Simulation summary

DFT-r2SCAN gives Fe4PtNi3 (C2/m) a net magnetization of 1.7 μB per atom. DFT-PBEsol predicts that MnRuZnGa (F-43m) (spins tetrahedral) has a net magnetization of 0.0 μB per atom. r2SCAN+D3(BJ) gives HfZrVTe6 (Cm) (spins alternating (001) planes) a net magnetization of 0.0 μB per atom. DFT-PBEsol gives D019 Fe3Ga (P63/mmc) (spins parallel) a net magnetization of 1.6 μB per atom. DFT (LDA) predicts that D022 VPt3 (I4/mmm) has a net magnetization of 0.1 μB per atom. As measured, it has a saturation moment per atom of 0.025 μB (4.2 K, high-field magnetization to 150 kOe). DFT-r2SCAN gives CoNiAg2 (P-6m2) (remark: doubtful: two programs disagree under PBEsol) a net magnetization of 0.6 μB per atom. BLYP predicts that TaMnIr2 (P4/mmm) (spins up-up-down) has a net magnetization of 0.2 μB per atom. PBEsol+SOC predicts that TiCo3Al2 (P4/mmm) has a net magnetization of 0.1 μB per atom.